Q: What does HSE06+D3(BJ) give for trigonal SSnTe [P3m1]?
A: The calculated electronic band gap is 0.00 eV.

Q: What does WC give for trigonal Ba2H2Se [P-3m1] (under 4 GPa pressure)?
A: The calculated electronic band gap is 1.87 eV.

Q: What does MS-PBEl give for monoclinic CuO6Y3 [P2/m]?
A: The calculated electronic band gap is 1.01 eV.

Q: What does HSE06 give for Ta3AsP2 [Fdd2]?
A: The calculated electronic band gap is 0.00 eV.

Task: estimate the HSE12s+SOC result for rhombohedral FeB2 (iron diboride) [R-3m].
Answer: calculated electronic band gap 0.00 eV

In the lab, MgSiO3 (enstatite, Pbca) shows a band gap of 8.8 eV (300 K, normal-incidence specular reflectance).
Task: estimate the HSE06 result for cubic magnesium metasilicate perovskite.
Answer: calculated electronic band gap 4.37 eV

Task: estimate the HISS result for ScHf4N4 [I4/m].
Answer: calculated electronic band gap 0.00 eV

Q: What does LDA+SOC give for rhombohedral AsPS6Sr2 [R3]?
A: The calculated electronic band gap is 1.95 eV.

Task: estimate the r2SCAN+D4 result for tetragonal CuInS4Si [I-4] (-1% biaxial strain parallel to (001)).
Answer: calculated electronic band gap 1.99 eV

In the lab, unstrained PbO (tetragonal alpha-PbO (litharge), P4/nmm) shows a band gap of 1.8 eV (single crystal, reflectivity).
Task: estimate the optB88-vdW result for alpha-PbO [P4/nmm] (+3% biaxial strain in the (110) plane, other dimensions held).
Answer: calculated electronic band gap 1.60 eV

Q: What does RS-DDH give for tetragonal Al3AsSb2 [I-4m2] ([001] axis strained by +3%, remaining dimensions unchanged)?
A: The calculated electronic band gap is 1.32 eV.

Experimentally, unstrained WO3 (P21/c) has a band gap of 2.8 eV (approximate).
Q: What does HSE06 give for WO3 [Pm-3m] (+2.25% shear strain between [001] and [110])?
A: The calculated electronic band gap is 1.73 eV.

In experiments on unstrained SnS2 (2H), the band gap is 2.18 eV.
Task: estimate the r2SCAN+D3(BJ) result for rhombohedral SnS2 (stannic sulfide) [R-3m] (+0.8% biaxial strain parallel to (0001)).
Answer: calculated electronic band gap 1.61 eV

Q: What does vdW-DF-cx give for CaLa2Co2 [P2/m]?
A: The calculated electronic band gap is 0.00 eV.

Q: What does HSE06 give for TiTaNb2 [Pmmm] (on the lattice of TiTaW2)?
A: The calculated electronic band gap is 0.00 eV.

As measured, unstrained LaGaO3 (Pnma) has a band gap of 4.4 eV.
Q: What does DD-RSH-CAM give for rhombohedral LaGaO3 [R-3c] (-2% uniaxial strain along [0001])?
A: The calculated electronic band gap is 6.57 eV.

Q: What does PBEsol give for tetragonal Br2Cl4Cs2S [I4/mmm]?
A: The calculated electronic band gap is 1.85 eV.

Task: estimate the SCAN+rVV10 result for monoclinic As2Ga3S3SbZn3 [Cm].
Answer: calculated electronic band gap 0.90 eV

Task: estimate the PBEsol result for ScCu5S [P4/mmm] (on the lattice of ScPd5S).
Answer: calculated electronic band gap 0.00 eV

Task: estimate the vdW-DF2 result for Ta4Pd5Pt [Cmmm].
Answer: calculated electronic band gap 0.00 eV

Q: What does HSE06 give for rhombohedral Ba2LaO6Ta [R-3] (+2.4% biaxial (10-10) strain at constant perpendicular cell length)?
A: The calculated electronic band gap is 5.01 eV.

Q: What does HSE06 give for tetragonal Ag2MgS4Si [P-42m]?
A: The calculated electronic band gap is 2.36 eV.

Q: What does HSE06 give for hexagonal LiZn3 [P63/mmc]?
A: The calculated electronic band gap is 0.00 eV.

Task: estimate the DD-RSH-CAM result for MgZrTeO6 [P312] (+2% biaxial strain in the (11-20) plane).
Answer: calculated electronic band gap 5.97 eV